Calculations on gallium oxide in R3m with HSE06 hybrid DFT yield a computed smallest direct gap of 3.723 eV. When Ga2O3 (β, C2/m) is measured, the smallest direct gap is 4.9 eV (ARPES).

With r2SCAN meta-GGA, we obtain for Cu3N in Pm-3m (+0.75% biaxial strain in the (001) plane) a computed smallest direct gap of 0.834 eV. Experiment gives Cu3N (Pm-3m) a smallest direct gap of 1.79 eV (direct Tauc gap, N-rich film sputtered in pure N2 at 3.5 Pa, surface oxidised, transmission).

With HSE06 hybrid DFT, we obtain for AgScSe₂ in I4̄2d a computed smallest direct gap of 2.984 eV and a hole mass (harmonic mean over directions) of 1.482 m_e.

With TPSS, we obtain for CaAl₂Te₄ in I422 a computed smallest direct gap of 1.667 eV.

Calculations on Na₂InAsI₆ in R3 with HSE06 hybrid DFT yield a computed smallest direct gap of 1.541 eV.

Calculations on Tl₃NbO₄ in Imm2 with HSE06 hybrid DFT yield a computed smallest direct gap of 3.815 eV.

Calculations on HgMg4Se4Te in Imm2 with HSE06 hybrid DFT yield a computed smallest direct gap of 2.118 eV.

With HSE06 hybrid DFT, we obtain for calcium stannate in R3c a computed smallest direct gap of 4.196 eV.

With DD-PBE0, we obtain for Na₂InYI₆ in R3 (in the Na₂InBiI₆ lattice) a computed smallest direct gap of 4.281 eV.

With HSE06 hybrid DFT, we obtain for Sc₂InAl₃N₆ in P3m1 (in the Sc₂GaAl₃N₆ lattice) a computed smallest direct gap of 3.255 eV.

Calculations on ordered LiGaS₁.₅Se₀.₅ in C2 (shear strain of +2.25% between the [001] and [010] directions) with optB88-vdW yield a computed smallest direct gap of 2.506 eV.

With DFT (PBEsol), we obtain for Li2TaNbO6 in Imm2 a computed smallest direct gap of 2.589 eV.

With GW (G₀W₀@HSE06), we obtain for ordered In₀.₇₅Al₀.₂₅P₀.₅Sb₀.₅ in Pmm2 (in the In₃AlAs₂Sb₂ lattice) a computed smallest direct gap of 0.583 eV.

With DD-RSH-CAM, we obtain for ordered LiIn₀.₅Al₀.₅Se₂ in I4̄ a computed smallest direct gap of 3.825 eV.

Calculations on NaYLuF₇ in Amm2 with HSE12 yield a computed smallest direct gap of 8.709 eV.

With HSE06 hybrid DFT, we obtain for ZnTe in F-43m (+4.5% shear strain between [001] and [110]) a computed smallest direct gap of 2.074 eV. In the lab, unstrained ZnTe (F-43m) shows a band gap of 2.26 eV (bulk).

With r2SCAN meta-GGA, we obtain for rhombohedral potassium niobate in R3m (under uniaxial strain of +1.5% in the [11̄00] direction) a computed smallest direct gap of 3.416 eV.

Calculations on InGaAlN₃ in Pmm2 with HSE06 hybrid DFT yield a computed smallest direct gap of 2.376 eV.

Calculations on BaHfN₂ in P4/nmm with HSE06 hybrid DFT yield a computed smallest direct gap of 2.318 eV. In the lab, BaHfN2 (P4/nmm) shows a smallest direct gap of 2.18 eV (298 K, diffuse reflectance).

Calculations on MgHgC4N4S4 in I-4 with r2SCAN meta-GGA yield a computed smallest direct gap of 3.075 eV.

Calculations on Li2BaS2 in I4/mmm with PBEsol+D3(BJ) yield a computed smallest direct gap of 1.677 eV.

Calculations on beta-oxalic acid (under an applied pressure of 4 GPa) with PBEsol+D3 yield a computed smallest direct gap of 3.293 eV.

Calculations on SnCdTe₂ in P3m1 with vdW-DF3-opt2 (remark: doubtful: the gap is so narrow that the bands may be crossed or inverted) yield a computed smallest direct gap of 0.104 eV.

Calculations on Na2BaSiSe4 in I-42m with vdW-DF-C09 yield a computed smallest direct gap of 2.445 eV.